Computed values

Crystal	Space group	System	Functional	Remark	Result	observed
Sr2Mg3GaSn4	#115	-	GGA-PBEsol	-	average DOS within approximately ±0.4 eV of the Fermi level 0.295 states/eV per atom	-
MgHf2C	R-3m	N substituting for C, 1 in 13	r²SCAN	-	average DOS within approximately ±0.4 eV of the Fermi level 0.419 states/eV per atom	-
Mg2ScCu	#99	V_Cu^{×}, 32-atom host supercell	r²SCAN	-	average DOS within approximately ±0.4 eV of the Fermi level 0.599 states/eV per atom	-
Fe3CoP4	#6	-	r²SCAN	-	average DOS within approximately ±0.4 eV of the Fermi level 0.344 states/eV per atom; near-E_F spin polarization -23.15 %; max. atomic spin moment m_s 0.630 Bohr magnetons	-
β-MoB2	R-3m	-	SOGGA11	-	average DOS within approximately ±0.4 eV of the Fermi level 0.294 states/eV per atom	-
1T-VS2	P-3m1	Cd substituting for V, 1 in 9	BEEF-vdW	doubtful: it relaxed to a cell whose proportions differ from the given one's by over 8%	average DOS within approximately ±0.4 eV of the Fermi level 0.680 states/eV per atom; near-E_F spin polarization 40.26 %; cell spin magnetic moment 5.186 Bohr magnetons; max. atomic spin moment m_s 0.841 Bohr magnetons	-
MoFe3Ir12	P4/mmm	-	GGA-PBEsol	not the ground state	average DOS within approximately ±0.4 eV of the Fermi level 1.076 states/eV per atom; near-E_F spin polarization 11.65 %; Voigt–Reuss–Hill shear modulus 196.2 GPa; VRH Young's modulus 473.5 GPa; C11 471.6 GPa; C12 168.6 GPa	-
Nb4MoCN4	P3m1	-	r2SCAN+SOC	-	average DOS within approximately ±0.4 eV of the Fermi level 0.167 states/eV per atom	-
TiMo3S7Se	Pm	-	r²SCAN	-	average DOS within approximately ±0.4 eV of the Fermi level 0.292 states/eV per atom	-
Sc3CoAl3Sn2	P31m	-	rev-vdW-DF2	-	average DOS within approximately ±0.4 eV of the Fermi level 0.461 states/eV per atom	-
HfMoCN	#157	-	v2-sregTM	-	average DOS within approximately ±0.4 eV of the Fermi level 0.427 states/eV per atom	-
ZrNi4P2	#136	Nb_Zr, 1 in every 4 substituted	GGA-PBEsol	doubtful: the average over energy may be far from the value at the Fermi level itself, and can even change the other way	average DOS within approximately ±0.4 eV of the Fermi level 0.699 states/eV per atom	-
HfIrRhSn	#119	Ta_Hf, 1 in every 8 substituted	r²SCAN	-	average DOS within approximately ±0.4 eV of the Fermi level 0.475 states/eV per atom	-
RhSi2	#64	V_Si^{×} (4-fold site), 48-atom host supercell	r2SCAN+D3(BJ)	-	average DOS within approximately ±0.4 eV of the Fermi level 0.314 states/eV per atom	-
Ca2IrAgC	#123	Pb_Ag, 1 in every 6 substituted	HSE12	-	average DOS within approximately ±0.4 eV of the Fermi level 0.265 states/eV per atom	-
RuRh4Ni	Pm	-	GGA-PBEsol	-	average DOS within approximately ±0.4 eV of the Fermi level 1.500 states/eV per atom; near-E_F spin polarization -2.40 %; max. atomic spin moment m_s 0.363 Bohr magnetons	-
Fe3Ge	#225	-	rVV10	-	average DOS within approximately ±0.4 eV of the Fermi level 0.933 states/eV per atom; near-E_F spin polarization -5.61 %; max. atomic spin moment m_s 2.518 Bohr magnetons	Fe3Ge (Pm-3m): ordered moment = 2.2 μB (for Fe, magnetization and Mossbauer spectroscopy)
Ti3SiC	Cmcm	Mn substituting for Ti (14-fold site), 1 in 18	HISS	-	average DOS within approximately ±0.4 eV of the Fermi level 0.406 states/eV per atom; near-E_F spin polarization -2.60 %; cell spin magnetic moment 4.278 Bohr magnetons; max. atomic spin moment m_s 3.773 Bohr magnetons	-
NbPtCu	#187	V_Nb^{×}, 36-atom host supercell	optPBE-vdW	-	average DOS within approximately ±0.4 eV of the Fermi level 0.679 states/eV per atom	-
Ag5Cu6Al	#8	-	r²SCAN	doubtful	average DOS within approximately ±0.4 eV of the Fermi level 0.262 states/eV per atom	-
CoPtAl2	#4	-	r2SCAN+rVV10	-	average DOS within approximately ±0.4 eV of the Fermi level 0.289 states/eV per atom; near-E_F spin polarization -22.35 %; max. atomic spin moment m_s 1.211 Bohr magnetons; E_mix (ref. PtAl and CoAl, both P213) -27.18 meV per atom	-
Hf4Nb2Al3C3	#15	C_i^{×}, 24-atom host supercell	AM05	-	average DOS within approximately ±0.4 eV of the Fermi level 0.373 states/eV per atom	-
YSc2Rh3	#123	-	vdW-DF-cx	-	average DOS within approximately ±0.4 eV of the Fermi level 0.466 states/eV per atom	-
Nb4Mo3Fe	#47	-	BEEF-vdW	-	average DOS within approximately ±0.4 eV of the Fermi level 0.720 states/eV per atom; near-E_F spin polarization 9.05 %; max. atomic spin moment m_s 0.749 Bohr magnetons	-